crystal	space group	functional	remark	result	measured
berthierite (FeSb$_{2}$S$_{4}$)	-	rVV10	-	magnetization M 0.0 μB per atom	-
Cu12Sb4S13	I-43m	PBEsol	-	magnetization M 0.0 μB per atom	-
zinc-blende HgSe	F-43m, cubic	r²SCAN+rVV10	-	lattice parameter along the a axis 6.144 Å	a = 6.085 Å
TbPO4	I41/amd	BEEF-vdW	-	elastic stiffness constant C$_{33}$ 343 GPa; elastic stiffness constant C$_{44}$ 68.0 GPa; elastic stiffness constant C$_{66}$ 16.0 GPa	-
Sr4V2O4(Se2O5)(SeO3)4	Fdd2	vdW-DF-cx	-	lattice parameter along the a axis 12.145 Å; length of lattice vector b 24.992 Å; c-axis lattice parameter 12.733 Å	a = 12.158, b = 25.161 Å (single crystal, 296 K, single-crystal X-ray diffraction, on the paper's own axes)
olivine-type Mg$_{2}$GeSe$_{4}$	-	HSE06+D3	-	heat of formation -1.0 eV/atom	-
TaCl4	C2/m	r2SCAN	-	cohesion energy 4.16 eV/atom	-
half-Heusler TiCoSn	-	vdW-DF-cx	-	magnetization M 0.0 μB per atom	saturation moment per atom = 0.119 μB (C1_b half-Heusler)
YAg$_{2}$	I4/mmm, tetragonal	HSEsol	-	average volume per atom 21 A^3/atom	-
KInS2	C2/c	HSEsol	-	heat of formation -1.1 eV/atom	-
spinel CdCr$_{2}$O$_{4}$	Fd-3m, cubic	revTPSS	-	lattice parameter along the a axis 8.625 Å	a = 8.59 Å (spinel)
Ba$_{2}$TbNbO$_{6}$	I4/m, tetragonal	r²SCAN+D3	-	average volume per atom 15 A^3/atom	volume = 15.19 Å³/atom (diffraction)
TmZn	Pm-3m, cubic	PBE0	-	rigidity modulus μ of the isotropic aggregate 44.4 GPa; tensile modulus (isotropic) 110 GPa; polycrystalline Poisson's ratio ν 0.235; elastic stiffness constant C$_{11}$ 107 GPa; elastic stiffness constant C$_{12}$ 50.2 GPa; elastic stiffness constant C$_{13}$ 50.2 GPa	shear modulus = 38.1 GPa (single crystal, 300 K, Hill average of measured single-crystal elastic constants), Young's modulus = 97 GPa (single crystal, 300 K, Hill average of measured single-crystal elastic constants), Poisson's ratio = 0.27 (single crystal, 300 K, Hill average of measured single-crystal elastic constants), C11 = 103.03 GPa (300 K), C12 = 55.23 GPa (300 K)
tetragonal BaWO$_{4}$	-	HSE06+D3	-	calculated electronic band gap 6.4 eV	-
langasite-type Ca$_{3}$Ga$_{3}$TaSi$_{2}$O$_{14}$	-	LAK	-	rigidity modulus μ of the isotropic aggregate 35.9 GPa; tensile modulus (isotropic) 97.2 GPa; polycrystalline Poisson's ratio ν 0.355; elastic stiffness constant C$_{11}$ 157 GPa; elastic stiffness constant C$_{12}$ 78.0 GPa; elastic stiffness constant C$_{13}$ 80.3 GPa	C11 = 156.3 GPa (impedance and pulse-echo), C12 = 75.2 GPa (impedance and pulse-echo), C13 = 70.6 GPa (4.2 K, ultrasonic pulse-echo)
corundum-type V2O3	R-3c	HSEsol	-	calculated electronic band gap 1.8 eV	V2O3 (phase not stated): band gap = 0.6 eV (approximate, insulating phase below about 150 K)
stibnite Sb$_{2}$S$_{3}$	Pnma, orthorhombic	r²SCAN+D4	the highest of several in any direction	LO phonon frequency at Γ 348 cm-1	-
scheelite SrWO4	I41/a	LDA	-	maximum phonon frequency at Γ with the non-analytical term correction 927 cm-1	-
strontianite (SrCO3)	Pnma	vdW-DF-cx	-	calculated electronic band gap 4.5 eV	-
Li$_{2}$In$_{2}$GeSe$_{6}$	Cc, monoclinic	HSEsol	-	heat of formation -0.8 eV/atom	-
inverse spinel NiFe2O4	Imma	r²SCAN+rVV10	in the model cell's axes, which needn't be the real crystal's	elastic stiffness constant C$_{11}$ 318 GPa; elastic stiffness constant C$_{12}$ 138 GPa; elastic stiffness constant C$_{13}$ 155 GPa; elastic stiffness constant C$_{33}$ 276 GPa; elastic stiffness constant C$_{44}$ 78.3 GPa; elastic stiffness constant C$_{66}$ 60.1 GPa	-
CaMgSi	Pnma, orthorhombic	revTPSS	-	lattice parameter along the a axis 7.434 Å; length of lattice vector b 4.422 Å; c-axis lattice parameter 8.280 Å	a = 7.441, b = 4.41, c = 8.292 Å (100 K, diffraction, on the paper's own axes)
Zr$_{2}$Ag	I4/mmm, tetragonal	PBE+D3	-	average volume per atom 21 A^3/atom	volume = 21.08 Å³/atom (diffraction)
Fe$_{3}$Al$_{2}$Si$_{4}$	Cmcm, orthorhombic	HSE06	-	calculated electronic band gap 0.0 eV	-